HoCrO3 (space group Pnma) by r2SCAN+U (remark: 4f levels left out) -> theoretical band gap 3.00 eV; vs lab value: band gap = 3.26 eV (orthorhombic GdFeO3-type perovskite, powder, 300 K, UV-Vis-NIR absorption)
RbClF (space group I4/mmm) by hybrid DFT (HSE06) -> theoretical band gap 4.59 eV
ZrB$_{6}$ (space group Pm-3m) by DFT (r2SCAN) -> theoretical band gap 0.06 eV
Mg2PbSnP4 (space group I-4) by hybrid DFT (HSE06) -> theoretical band gap 1.48 eV
Ca$_{2}$PN$_{3}$ (space group Cmce) by DD-RSH-CAM -> theoretical band gap 4.68 eV
ordered ZnSe$_{0.75}$S$_{0.25}$ (space group R3m) by r2SCAN+rVV10 -> theoretical band gap 1.90 eV
GdZnSi (space group P-6m2) by r2SCAN+rVV10 -> theoretical band gap 0.00 eV
CaTi$_{2}$SnO$_{6}$ (space group Pmn2$_{1}$) by hybrid DFT (HSE06) -> theoretical band gap 2.18 eV
tetragonal rutile SnO$_{2}$ by r2SCAN+U -> theoretical band gap 1.77 eV; vs lab value: band gap = 3.5 eV (n-type electrode)
K$_{3}$Au$_{3}$Sb$_{2}$ (space group R-3m) by G0W0 with spin-orbit coupling -> theoretical band gap 1.57 eV
Pb2O3 (space group P21/c) by hybrid DFT (HSE06) -> theoretical band gap 2.07 eV
MgSbF$_{5}$ (space group Cmcm) by r2SCAN+rVV10 -> theoretical band gap 5.20 eV
Y$_{5}$Sn$_{4}$ (space group Cmce) by DFT (r2SCAN) -> theoretical band gap 0.00 eV
FeRh$_{4}$Ge$_{2}$ (space group R-3m) by DFT (r2SCAN) -> theoretical band gap 0.00 eV
Ba$_{4}$SrSn$_{5}$O$_{15}$ (space group P4/mmm) by DFT (r2SCAN) -> theoretical band gap 1.62 eV
kutnahorite (CaMn(CO$_{3}$)$_{2}$) by r2SCAN+U -> theoretical band gap 4.46 eV
Li$_{7}$O$_{2}$Br$_{2}$Cl (space group I4/mmm) by an optimally tuned hybrid with spin-orbit coupling -> theoretical band gap 7.60 eV
CaGe$_{3}$O$_{4}$ (space group P-62c) by DD-r2SCANH with spin-orbit coupling -> theoretical band gap 3.69 eV
Ga$_{27}$Sb$_{26}$N (space group P1) by hybrid DFT (HSE06) -> theoretical band gap 0.29 eV
Mg8FeAl15O32 (space group R-3m) by hybrid DFT (HSE06) -> theoretical band gap 4.07 eV
Tb2Te3 (space group Fddd), start: r²SCAN by GW (G₀W₀@r2SCAN) (remark: 4f levels left out) -> theoretical band gap 1.60 eV
Sr$_{2}$PdZn (space group Amm2) by DFT (r2SCAN) -> theoretical band gap 0.00 eV
Y$_{2}$(CN$_{2}$)NBr (space group Cmmm) by hybrid DFT (HSE06) -> theoretical band gap 2.89 eV
SrZn$_{7}$O$_{8}$ (space group Cm) by hybrid DFT (HSE06) -> theoretical band gap 2.69 eV
Zr$_{2}$Ni$_{3}$Si$_{4}$ (space group Cmce) by DFT (r2SCAN) -> theoretical band gap 0.00 eV
Nb$_{3}$W$_{2}$Mo$_{4}$ (space group P-3m1) by DFT (r2SCAN) -> theoretical band gap 0.00 eV
BaCdCl$_{4}$ (space group P4/nbm) by hybrid DFT (HSE06) -> theoretical band gap 5.45 eV
Ag$_{2}$HgSiSe$_{4}$ (space group I-42m) by hybrid DFT (HSE06) -> theoretical band gap 0.89 eV
ordered GeSe$_{0.875}$S$_{0.125}$ (space group P-1) by G0W0 with spin-orbit coupling -> theoretical band gap 1.58 eV
anglesite (PbSO$_{4}$) by hybrid DFT (HSE06) -> theoretical band gap 5.66 eV
LaSc7Cr8Te8O48 (space group P-1) by hybrid DFT (HSE06) -> theoretical band gap 4.22 eV
orthorhombic ZnAs by hybrid DFT (HSE06) -> theoretical band gap 0.91 eV; vs lab value: band gap = 0.9 eV (diffuse reflectance)